We ran SevenNet-0 (machine-learned potential) on Hf4Zr2FeAs2 (Amm2) and found that its formation energy from the elements is -0.6 eV per atom.
When Se<sub>4</sub>Ta<sub>5</sub> (I4/m, No. 87) is calculated with DFT (LDA) (remark: doubtful: it includes the strain energy of another functional's geometry), the formation energy from the elements is -0.5 eV per atom.
When BC<sub>3</sub>Hf<sub>4</sub> (Pm-3m, No. 221) is calculated with revTPSS, the formation energy from the elements is -1.0 eV per atom.
When N<sub>6</sub>OP<sub>4</sub> (Pnnm, No. 58) is calculated with DFT (r2SCAN), the formation energy from the elements is -0.7 eV per atom.
When dipotassium hexafluororhenate (P-3m1, No. 164) is calculated with DFT (r2SCAN), the formation energy from the elements is -2.8 eV per atom.
When CaNb<sub>2</sub>O<sub>8</sub>Sn (I-4m2, No. 119) is calculated with hybrid DFT (HSE06), the formation energy from the elements is -2.4 eV per atom.
We ran rev-vdW-DF2 on Y3Co7Pt2 (R-3m) (remark: doubtful: it includes the strain energy of another functional's geometry) and found that its formation energy from the elements is -0.3 eV per atom.
We ran RPA@r2SCAN on CsRbPdH4 (I-4m2) and found that its formation energy from the elements is -0.3 eV per atom.
We ran DFT-PBEsol on Zr4TiZn5 (P4/mmm) and found that its formation energy from the elements is -0.3 eV per atom.
We ran DFT (LDA) on CaINSr (P6<sub>3</sub>mc, No. 186) and found that its formation energy from the elements is -1.5 eV per atom.
We ran hybrid DFT (HSE06) on CoPtSe<sub>4</sub> (C2/m, No. 12) (remark: doubtful: it includes the strain energy of another functional's geometry) and found that its formation energy from the elements is -0.4 eV per atom.
When BaHfNb<sub>2</sub>O<sub>8</sub> (P-3m1, No. 164) is calculated with hybrid DFT (HSE06), the formation energy from the elements is -3.1 eV per atom.
When KMn2H7 (Cmmm) is calculated with hybrid DFT (HSE06), the formation energy from the elements is 0.0 eV per atom.
We ran OFR2 on La2Ni4Al3Si (P-4m2) (remark: doubtful: it includes the strain energy of another functional's geometry) and found that its formation energy from the elements is -0.6 eV per atom.
We ran DFT (LDA) on Co<sub>3</sub>Ge<sub>2</sub>S<sub>2</sub> (R-3m, No. 166) and found that its formation energy from the elements is -0.4 eV per atom.
We ran AM05 on AlFeMn<sub>2</sub> (Fm-3m, No. 225) (remark: not the ground state) and found that its formation energy from the elements is 0.0 eV per atom.
We ran DFT (r2SCAN) on HfNi (P31m, No. 157) and found that its formation energy from the elements is -0.4 eV per atom. As measured, HfNi (Cmcm) has a formation enthalpy of -0.5006 eV/atom (298 K, direct synthesis calorimetry).
When Co<sub>2</sub>InY (Pmma, No. 51) is calculated with DFT (r2SCAN), the formation energy from the elements is -0.3 eV per atom.
We ran DFT (LDA) on AlGaS<sub>2</sub>Te (P4<sub>3</sub>, No. 78) (remark: doubtful: it includes the strain energy of another functional's geometry) and found that its formation energy from the elements is -0.8 eV per atom.
When Ga<sub>2</sub>LaNiPt<sub>4</sub> (R-3m, No. 166) is calculated with vdW-DF2, the formation energy from the elements is -0.7 eV per atom.
When HgLi<sub>2</sub>S<sub>3</sub>SeSi (Cm, No. 8) (ordered, space group Cm, 50% unlike pairs) is calculated with PBEsol+D3(BJ) (remark: doubtful: it includes the strain energy of another functional's geometry), the formation energy from the elements is -0.9 eV per atom.
We ran RPA@r2SCAN on Ag2CuIn2 (I4/mmm) and found that its formation energy from the elements is 0.0 eV per atom.
When Ca<sub>2</sub>N<sub>3</sub>PSnTi (Pm, No. 6) is calculated with DFT (r2SCAN), the formation energy from the elements is -0.9 eV per atom.
When CrSi<sub>6</sub>V<sub>2</sub> (C222, No. 21) is calculated with revTPSS (remark: doubtful: it includes the strain energy of another functional's geometry), the formation energy from the elements is -0.6 eV per atom.